Computed values

Formula, Space group, System, experiment, Functional, Remark, Result
3R-RhCuO₂, -, "(10-10) face, 4.5 Å film", "bulk RhCuO2 (3-layer polytype, R-3m): band gap = 1.9 eV (powder, absorption edge in diffuse reflectance)", DFT-PBEsol, -, calculated band gap 0.00 eV
tetragonal SrC2, I4/mmm, "neutral C vacancy, 48-atom cell, C-rich", -, DFT-PBE, doubtful, formation energy 3.31 eV
TaAlO₄, #60, "(010) face, 11.4 Å film", -, PBE0@PBE, -, calculated band gap 6.00 eV
NaLuSSe, #109, "(110) face, 11.9 Å film", -, HSE06@PBE, -, calculated smallest direct gap 3.196 eV
TiGeSi, #15, "(001) face, 10.8 Å film", -, r²SCAN+rVV10, -, calculated band gap 0.00 eV
Ta3CrTe8, -, sheet, -, DFT-PBE, not the ground state, work function 4.61 eV
ordered SnS₁.₅Te₀.₅, #156, "Cl-for-S substitution (ClS) (site 2 of 3), 1 in 12", -, rev-vdW-DF2, -, substitution energy -0.34 eV
C-type Lu₂Si₂O₇, -, "(110) face, 10.6 Å film", -, DFT-PBE, -, ionization energy 6.63 eV
Ge₂Sn₃SiN₈, #6, -, -, DFT-PBE, -, electron effective mass 0.22 electron masses
TaZrN₂, #164, -, -, DFT-PBEsol, -, volume 11.4 Å³ per atom
3R-MoS₂, -, -, -, HSE06@PBE, -, calculated band gap 1.23 eV
Ti₄C₃N, #166, "(11-20) face, 4.6 Å film", -, PET-MAD-S 1.6 (machine-learned potential), -, surface energy 3.95 J/m²
Zn₂HgCd₃Se₆, #156, "neutral vacant Cd site (VCd) (site 3 of 3), 36-atom cell", -, DFT-PBE, doubtful, net spin moment of the cell 0.254 μB; largest spin moment on one atom 0.054 μB
SbAsTa2O8, P1, -, -, DFT-PBEsol, -, density 7.302 g/cm³; mean distance to the nearest neighbour 1.912 Å; lattice constant a 5.166 Å; lattice constant b 5.531 Å; lattice constant c 5.532 Å; mean distance from As to its 3 nearest neighbours 1.850 Å
WHf3Se8, Pmm2, "Br substituting for Se (site 2 of 4), 1 in 16", -, r²SCAN+D3(BJ), -, lattice constant a 3.539 Å; lattice constant b 13.01 Å; lattice constant c 6.197 Å; mean distance from the doped site to its 3 nearest neighbours 2.782 Å; change in volume per atom -0.217 %
WGeSi, Cmcm, "(010) surface, 12.1 Å film", -, DFT-PBEsol, -, work function 4.36 eV
ordered InAs₀.₅P₀.₅, #156, "(11-20) face, 8.4 Å film", -, DFT-PBEsol, -, ionization energy 5.25 eV
BiSb₃Te₆, #8, "2D slab, 1 layer", "bulk BiSb3Te6 (alloy, R-3m): band gap = 0.17 eV (FTIR absorption edge)", HSEsol, -, calculated smallest direct gap 1.228 eV
1T-NiTe₂, #164, "(11-20) face, 7.7 Å film", "bulk NiTe2 (P-3m1): band gap = 0 eV (a metal, no gap)", DFT-PBE, -, calculated band gap 0.00 eV
AlVO4, I-4m2, "(100) surface, 7.4 Å film", -, DFT (LDA), -, calculated band gap 1.30 eV
TiNbBa₂O₆, #123, "Y-for-Ba substitution (YBa), 1 in 6", -, SevenNet-l3i5 (machine-learned potential), -, substitution energy 0.26 eV
PbNiI4, C2/m, "sheet, 1 layer", -, rev-vdW-DF2, doubtful, electron effective mass 1.34 electron masses
MgC2, I4/mmm, "(001) surface, 14.1 Å film", -, SCAN, -, ionization energy 7.06 eV
tetragonal SrTiO3, I4/mcm, "(100) surface, 8.2 Å film", SrTiO3 (Pm-3m): electron affinity = 3.9 eV, DFT-PBEsol, -, electron affinity 3.75 eV